Calculated properties

With PBEsol, we obtain for InTl2LuCl6 (space group R3, rhombohedral) (in the ScTl2InCl6 lattice) (remark: without LO-TO splitting) a top optical phonon of 273 cm-1. Calculations on MnSr2O2Cl2 (space group I4/mmm, tetragonal) (-1.6% [001] uniaxial strain) with PBEsol (remark: without LO-TO splitting) yield a top optical phonon of 505 cm-1. With PBEsol, we obtain for Au2Ge2BiSb (space group Pm) (-0.5% uniaxial strain along [001]) (remark: without LO-TO splitting) a top optical phonon of 160 cm-1. With PBEsol, we obtain for ordered Cd0.25Mg0.75Se0.5S0.25Te0.25 (space group Cm, monoclinic) (remark: without LO-TO splitting) a top optical phonon of 306 cm-1. Calculations on Ga4NAs2Bi (space group I-42m) with PET-OMat-S (machine-learned potential) (remark: without LO-TO splitting) yield a top optical phonon of 485 cm-1. With HSE06, we obtain for Al2Pt2LaMg (space group P-3m1, trigonal) (remark: without LO-TO splitting) a top optical phonon of 334 cm-1. With r2SCAN, we obtain for Y4S2TeSeH4 (space group C2/m, monoclinic) (remark: without LO-TO splitting) a top optical phonon of 1177 cm-1. With PBEsol, we obtain for ordered NaIn0.5Ga0.5S2 (space group I-4, tetragonal) (remark: without LO-TO splitting) a top optical phonon of 353 cm-1. With r2SCAN, we obtain for ZnAuAgGeTe4 (space group I-4, tetragonal) (in the AgAuCdGeTe4 lattice) (remark: without LO-TO splitting) a top optical phonon of 194 cm-1. Calculations on NiAs-type MgSe with PBEsol (remark: without LO-TO splitting) yield a top optical phonon of 368 cm-1. Calculations on ζ′-SnAu5 (-0.75% [0001] uniaxial strain) with PBEsol (remark: without LO-TO splitting) yield a top optical phonon of 145 cm-1. Calculations on LaYPtPd (space group Amm2) with PET-MAD-S 1.6 (machine-learned potential) (remark: without LO-TO splitting) yield a top optical phonon of 142 cm-1. Calculations on α-V2Zn2O7 (space group C2/c, monoclinic) (biaxial ε∥ = +1%, (001) plane) with r2SCAN (remark: without LO-TO splitting) yield a top optical phonon of 976 cm-1. With HSE06, we obtain for wolframite-type TaGaO4 (+2.4% (001) biaxial strain, out-of-plane dimension fixed) (remark: without LO-TO splitting) a top optical phonon of 801 cm-1. With MEAM (force field), we obtain for Si3C2 (space group Cm, monoclinic) (biaxial ε∥ = -0.8%, (001) plane) (remark: doubtful: it relaxed to a cell whose proportions differ from the given one's by over 8%; without LO-TO splitting) a top optical phonon of 1461 cm-1. With HSE06, we obtain for SnNiLa2 (space group R3m, rhombohedral) (remark: without LO-TO splitting) a top optical phonon of 183 cm-1. With PET-OMat-S (machine-learned potential), we obtain for Ba4MgTe5 (space group R-3m) (remark: without LO-TO splitting) a top optical phonon of 191 cm-1. With PBEsol, we obtain for NbV4Ge4 (space group I4/m, tetragonal) (remark: without LO-TO splitting) a top optical phonon of 285 cm-1. With PBEsol, we obtain for InNb5 (space group P4/mmm, tetragonal) (biaxial ε∥ = +2.4%, (001) plane) (remark: without LO-TO splitting) a top optical phonon of 227 cm-1. Calculations on RhFr2F5 (space group P4/mmm, tetragonal) with PBEsol (remark: without LO-TO splitting) yield a top optical phonon of 501 cm-1. With PET-OMAD-S (machine-learned potential), we obtain for B33 HfNi (space group Cmcm) (remark: without LO-TO splitting) a top optical phonon of 219 cm-1. With BEEF-vdW, we obtain for Al5Co4Nb (space group P4/mmm, tetragonal) (remark: without LO-TO splitting) a top optical phonon of 394 cm-1. With PBEsol, we obtain for MoTi7 (space group P4/mmm, tetragonal) (remark: without LO-TO splitting) a top optical phonon of 249 cm-1. With r2SCAN, we obtain for Ag3Pd5 (space group Cmmm, orthorhombic) (remark: without LO-TO splitting) a top optical phonon of 201 cm-1. With r2SCAN, we obtain for ordered Sn0.5Ge0.2Si0.3 (space group R3m, rhombohedral) (at a pressure of 1 GPa) (remark: without LO-TO splitting) a top optical phonon of 365 cm-1. Calculations on 2H delafossite AlCuO2 (biaxial ε∥ = -0.8%, (10-10) plane) with r2SCAN (remark: without LO-TO splitting) yield a top optical phonon of 874 cm-1. When unstrained AlCuO2 (delafossite, R-3m) is measured, the highest zone-centre phonon is 767 cm⁻¹ (powder, Raman spectroscopy). With r2SCAN, we obtain for TaGaBa2O6 (space group P4/mmm, tetragonal) (remark: without LO-TO splitting) a top optical phonon of 712 cm-1. Calculations on wurtzite AlP (biaxial ε∥ = +1.6%, (0001) plane) with PBEsol (remark: without LO-TO splitting) yield a top optical phonon of 419 cm-1. With PBEsol, we obtain for Y2PtCu (space group Fm-3m) (remark: without LO-TO splitting) a top optical phonon of 176 cm-1. Calculations on Rh5Ta (space group P-62m, hexagonal) with PET-MAD-S 1.6 (machine-learned potential) (remark: without LO-TO splitting) yield a top optical phonon of 227 cm-1. With MACE-MPA-0 (machine-learned potential), we obtain for AgRbSb2S4 (space group C2, monoclinic) (remark: without LO-TO splitting) a top optical phonon of 333 cm-1. With HSE06, we obtain for CuNi4Sc (space group F-43m, cubic) (remark: without LO-TO splitting) a top optical phonon of 388 cm-1.